First-principles data

PBEsol gives Al3As2Sb [I-4m2] (-3% biaxial strain in the (001) plane) an atomic volume of 24.1 Å^3/atom.
HSE06 gives MnCo2Sn [Fm-3m, No. 225] (remark: doubtful) an atomic volume of 15.0 Å^3/atom. When MnCo2Sn (Fm-3m) is measured, the volume is 13.57 Å³/atom (diffraction).
r²SCAN gives MgCdZn2Te4 [P-4m2] an atomic volume of 31.5 Å^3/atom.
LDA predicts that BaGeO [R-3m, No. 166] has an atomic volume of 23.4 Å^3/atom.
r²SCAN gives ZrAuGa [P63mc] an atomic volume of 18.6 Å^3/atom.
SCAN+rVV10 predicts that CdHfN2 [P3m1, No. 156] has an atomic volume of 13.4 Å^3/atom.
MACE-MPA-0 (machine-learned potential) gives Hf3ScTi4P4 [I4mm, No. 107] an atomic volume of 16.1 Å^3/atom.
PBEsol predicts that HgMg3STe3 [Amm2, No. 38] has an atomic volume of 30.8 Å^3/atom.
r²SCAN predicts that AgInCl4 [I-4, No. 82] (external pressure of 3 GPa) has an atomic volume of 25.2 Å^3/atom.
LDA predicts that anatase titanium(IV) oxide [I4_1/amd, No. 141] has an atomic volume of 11.0 Å^3/atom. In experiments on it, the volume is 11.17 Å³/atom (diffraction).
r²SCAN predicts that orthorhombic indium orthovanadate has an atomic volume of 13.6 Å^3/atom. Experiment gives it a volume of 13.53 Å³/atom (diffraction).
PBEsol gives Na2CuAg3Cl6 [C2, No. 5] an atomic volume of 25.0 Å^3/atom.